First-principles data

Measurements on Mg2Ge (Fm-3m) find a formation enthalpy of -115.2 kJ/mol (cubic, 298 K). Within revPBE, cubic Mg<sub>2</sub>Ge is found to have an E<sub>form</sub> of -0.27 eV/atom. rutile CrO2 in P42/mnm was studied in r2SCAN+rVV10, where its theoretical bandgap equals 0.00 eV. Experiment gives TiF3 (R-3c) a volume of 14.53 Å³/atom (diffraction). Within SCAN, rhombohedral TiF<sub>3</sub> is found to have a volume of 14.9 A^3/atom. As measured, CuI (F-43m) has a zone-centre LO phonon of 18.7 meV (zincblende, 4 K). Within B3LYP, gamma-CuI in F-43m, no. 216 is found to have a highest phonon frequency as q → 0 including the nonanalytic term of 128 1/cm and a ν<sub>LO</sub>(Γ) of 128 1/cm. In experiments on Dy (P63/mmc), the longitudinal speed of sound is 3000 m/s (hcp), the transverse speed of sound is 1.7 km/s and the Debye temperature is 158 K (hcp, calorimetric). α-Dy was studied in vdW-DF-cx, where its longitudinal sound velocity equals 2.94 km/s, its shear wave velocity equals 1.70 km/s and its Θ<sub>D</sub> equals 181 K. When LiF (Fm-3m) is measured, the shear modulus is 48.82 GPa (rock salt, 295 K, adiabatic, Hill average from single-crystal constants, ultrasonic pulse), the Young's modulus is 113 GPa (polycrystal, 298 K), the Poisson's ratio is 0.225, the C11 is 113.97 GPa (NaCl type, single crystal, 298 K) and the C12 is 46 GPa (293 K). Within vdW-DF2, LiF in Fm-3m is found to have an isotropic shear modulus of 47.5 GPa, an E (polycrystalline average) of 116 GPa, a ν (polycrystalline) of 0.219, an elastic stiffness c11 of 111 GPa, an elastic stiffness c12 of 47.8 GPa and an elastic stiffness c13 of 47.8 GPa. cryolite-type K<sub>3</sub>YF<sub>6</sub> in P2<sub>1</sub>/c, no. 14 was studied in HSEsol, where its highest phonon frequency as q → 0 including the nonanalytic term equals 478 1/cm. Within DFT (LDA), K2Mo2O7 in P-1 is found to have an ion-clamped dielectric constant of 3.65. In the lab, PdSe2 (Pbca) shows a = 5.77, b = 5.91, c = 7.73 Å (orthorhombic puckered pentagonal layered, single crystal, 300 K, Pbca setting, single-crystal X-ray diffraction, on the paper's own axes). Within revTPSS, orthorhombic PdSe<sub>2</sub> is found to have an a-axis length of 5.768 Å, a b-axis length of 5.898 Å and a lattice parameter c of 7.654 Å. Experimentally, Sb2Se3 (Pnma) has a volume of 26.92 Å³/atom (diffraction). Within PBE0, orthorhombic Sb<sub>2</sub>Se<sub>3</sub> is found to have a volume of 29.5 A^3/atom. CrP<sub>4</sub> in C2/c, no. 15 was studied in PBE0, where its Θ<sub>D</sub> equals 620 K. Measurements on Bi2Te3 (R-3m) find a = 4.38, c = 30.5 Å (rhombohedral). Within MS2, rhombohedral Bi2Te3 in R-3m is found to have an a-axis length of 4.368 Å and a lattice parameter c of 31.734 Å. In the lab, Au (Fm-3m) shows a shear modulus of 28 GPa (hard), a Young's modulus of 79 GPa, a Poisson's ratio of 0.42, a C11 of 192.9 GPa (fcc, single crystal, 298 K) and a C12 of 157 GPa (fcc, single crystal, 298 K). Within DFT (r2SCAN), Au in Fm-3m, no. 225 is found to have an isotropic shear modulus of 18.5 GPa, an E (polycrystalline average) of 53.5 GPa, a ν (polycrystalline) of 0.442, an elastic stiffness c11 of 169 GPa, an elastic stiffness c12 of 147 GPa and an elastic stiffness c13 of 147 GPa. Within r2SCAN-L, AsSeI in P21/c is found to have an a-axis length of 9.232 Å, a b-axis length of 4.245 Å, a lattice parameter c of 13.446 Å and a lattice parameter β of 131.74 degrees. Experimentally, MgF2 (P42/mnm) has a cohesive energy of 336.82 kcal/mol (single crystal, atomization enthalpy at 298.15 K). sellaite (MgF<sub>2</sub>) (structure relaxed at the r²SCAN level) was studied in diffusion Monte Carlo, where its cohesion energy equals 4.97 eV/atom. SbSeI in Pnma, no. 62 was studied in BLYP (remark: it relaxed far from the starting structure; the highest of several in any direction), where its ν<sub>LO</sub>(Γ) equals 213 1/cm. A15 V<sub>3</sub>Ga was studied in SCAN (remark: in its own antiferromagnetic order), where its magnetization M equals 0.00 μB/atom. CoGa<sub>2</sub>O<sub>4</sub> in Imma, no. 74 was studied in vdW-DF-cx (remark: in its own antiferromagnetic order), where its magnetization M equals 0.00 μB/atom. Na<sub>3</sub>MoO<sub>4</sub>Cl in P4/nmm, no. 129 was studied in RPBE, where its E<sub>form</sub> equals -1.97 eV/atom. Experimentally, KZnF3 (Pm-3m) has a bulk modulus of 79.97 GPa (cubic perovskite, 295 K, adiabatic, from single-crystal elastic constants, ultrasonic pulse). perovskite KZnF<sub>3</sub> was studied in HSE06+D3, where its bulk elastic modulus equals 83 GPa. CaB3O3(OH)5·4H2O in P21/c was studied in r2SCAN+rVV10, where its bulk elastic modulus equals 34 GPa. In experiments on MnTe2 (Pa-3), the volume is 27.89 Å³/atom (diffraction). Within r2SCAN0, pyrite-type MnTe<sub>2</sub> is found to have a volume of 28.8 A^3/atom. Experimentally, La2O2(SO4) (C2/c) has a = 14.362, b = 4.288, c = 8.391 Å (single crystal, single-crystal diffraction, on the paper's own axes). La<sub>2</sub>O<sub>2</sub>(SO<sub>4</sub>) in C2/c, no. 15 was studied in AM05, where its a-axis length equals 14.352 Å, its b-axis length equals 4.270 Å, its lattice parameter c equals 8.353 Å and its lattice parameter β equals 107.07 degrees. Experiment gives KOH (P21/c) a = 5.947 Å (77 K, neutron powder diffraction, on the paper's own axes). Within optB86b-vdW, KOH in P2<sub>1</sub>/c, no. 14 is found to have an a-axis length of 5.591 Å, a b-axis length of 3.947 Å, a lattice parameter c of 7.850 Å and a lattice parameter β of 110.85 degrees. Experimentally, Ti3GeC2 (P63/mmc) has a bulk modulus of 169 GPa (sound velocities). Within revPBE+D3, Ti<sub>3</sub>GeC<sub>2</sub> MAX phase is found to have a bulk elastic modulus of 197 GPa. Measurements on Co2TiGa (Fm-3m) find a volume of 12.47 Å³/atom (diffraction). Co2TiGa in Fm-3m was studied in r2SCANh, where its volume equals 12.5 A^3/atom. As measured, Ba2ZrS4 (I4/mmm) has a = 4.854, c = 15.911 Å (single crystal, 100 K, single-crystal X-ray diffraction). Ruddlesden-Popper Ba<sub>2</sub>ZrS<sub>4</sub> was studied in vdW-DF2, where its a-axis length equals 5.075 Å and its lattice parameter c equals 16.171 Å. Experimentally, In2O3 (Ia-3) has an electronic permittivity of 3.95. Within revPBE+D3, bixbyite In<sub>2</sub>O<sub>3</sub> is found to have an ion-clamped dielectric constant of 4.85. Within vdW-DF-cx, KYbSiS4 in P21 is found to have an E<sub>form</sub> of -1.33 eV/atom. Within DFT-PBE, garnet-type Co<sub>3</sub>Al<sub>2</sub>Si<sub>3</sub>O<sub>12</sub> is found to have an E<sub>form</sub> of -2.12 eV/atom. When AgGaS2 (I-42d) is measured, the shear modulus is 19 GPa, the Young's modulus is 52 GPa, the Poisson's ratio is 0.37, the C11 is 87.9 GPa (chalcopyrite, Brillouin scattering), the C12 is 58.4 GPa (tetragonal, single crystal, 298 K) and the C13 is 59.2 GPa (tetragonal, single crystal, 298 K). Within DFT-PBEsol, tetragonal AgGaS<sub>2</sub> is found to have an isotropic shear modulus of 21.9 GPa, an E (polycrystalline average) of 59.7 GPa, a ν (polycrystalline) of 0.363, an elastic stiffness c11 of 94.0 GPa, an elastic stiffness c12 of 64.8 GPa and an elastic stiffness c13 of 62.5 GPa. Experiment gives Fe7C3 (Pnma) a volume of 9.31 Å³/atom (diffraction). Within hybrid DFT (HSE06), Fe<sub>7</sub>C<sub>3</sub> in Pnma, no. 62 (remark: it relaxed far from the starting structure) is found to have a volume of 10.0 A^3/atom.